Compound, Space group, Case, Method, Remark, Result, observed
Ba2BrKO6, "R-3, no. 148", -, PBEsol, -, conduction-band effective mass 0.66 m_e, -
GeP8Sn3Sr8, "P1, no. 1", -, r2SCAN, -, conduction-band effective mass 0.66 m_e, -
Fe3IrPt2Rh2, "Fmmm, no. 69", -, LDA, doubtful: it includes the strain energy of another functional's geometry, E_f -0.07 eV atom⁻¹, -
Cl3CoTl, "P6_3/mmc, no. 194", ferromagnetic alignment, r2SCAN, -, maximum site-projected spin moment 2.540 μB, -
C15H10O2, "P-1, no. 2", under 1 GPa pressure, BEEF-vdW, -, mean atomic volume 9.7 Å³ per atom, "C15H10O2 (P-1) at ambient pressure: volume 9.78 Å³/atom (296 K, diffraction)"
Cd5Se2Te5Zn2, "R3m, no. 160", +0.8% uniaxial strain parallel to [0001], PBEsol, -, mean atomic volume 30.8 Å³ per atom, -
SrAg2SeTe, P3m1, -3% biaxial strain in the (10-10) plane, PET-OMAD-S (machine-learned potential), -, mean atomic volume 25.1 Å³ per atom, -
CuAu-ordered InGaSb2, P-4m2, -, r2SCAN, -, GH 26.94 GPa; E_Hill 67.95 GPa; second-order elastic constant C11 87.18 GPa; second-order elastic constant C12 18.84 GPa; second-order elastic constant C13 35.23 GPa; second-order elastic constant C33 74.01 GPa, -
AuGeIn2Sr, "I4mm, no. 107", -, r2SCAN, -, mean atomic volume 24.6 Å³ per atom, -
F5GaMg, "C2/c, no. 15", "(100) biaxial strain, ε = -2.4%", PBEsol, -, calculated minimum direct band gap 5.435 eV, -
α-N, "Pa-3, no. 205", starting from the P213 structure, HSE06+D3, -, ρ_calc 1.091 g/cc; average nearest-neighbor distance 1.102 Å; minimum distance from N to any other atom 1.102 Å, "density 1.03 g/cm³ (solid, corrected to 0 K)"
Cd2MgO5Zn2, "Cm, no. 8", -, BEEF-vdW, -, mean atomic volume 14.2 Å³ per atom, -